| compound | space group | system | method | result | observed |
|---|---|---|---|---|---|
| Al3Au7 | C2/m | - | PET-OMat-S (machine-learned potential) | shear modulus (VRH average) 15.03 GPa; VRH-averaged elastic modulus E 42.60 GPa; Poisson's ratio (Voigt–Reuss–Hill average) 0.417; polycrystalline longitudinal sound velocity 2.758 km/s; aggregate shear-wave velocity V_S 1.043 km/s; Debye temperature from elastic constants 135.6 K | - |
| Y2SeO5 | Aem2 | - | rVV10 | computed minimum vertical band gap 2.819 eV | - |
| In3NiAg4 | P2/m | +1% biaxial strain in the (100) plane | PET-OMat-S (machine-learned potential) | volume per atom 19.3 Å³/atom | - |
| Hf3Ti3CoSeS | P-6 | - | MACE-MPA-0 (machine-learned potential) | shear modulus (VRH average) 55.82 GPa; VRH-averaged elastic modulus E 147.6 GPa; C11 196.4 GPa; C12 94.33 GPa; C13 114.1 GPa; C33 213.1 GPa | - |
| hexagonal WC | P-6m2 | +1.5% biaxial strain in the (11-20) plane | HSE06 | volume per atom 10.5 Å³/atom | unstrained WC (P-6m2): volume = 10.32 Å³/atom (diffraction) |
| Ti5Ir4Al | P4/mmm | - | AM05+SOC | DOS near E_F (about ±0.2 eV) 1.107 states/eV per atom | - |
| ordered Cd0.375Mg0.625S0.5Se0.5 | P3m1 | - | r²SCAN | density 3.687 g/cm³; mean nearest-neighbour distance 2.518 Å; a 4.159 Å; cell parameter along the c axis 27.15 Å; mean distance d_avg of the 4 nearest atoms from the Mg site 2.524 Å | - |
| C10H8N6 | P21 | - | r²SCAN+D3(BJ) | volume per atom 10.2 Å³/atom | volume = 9.85 Å³/atom (296 K, diffraction) |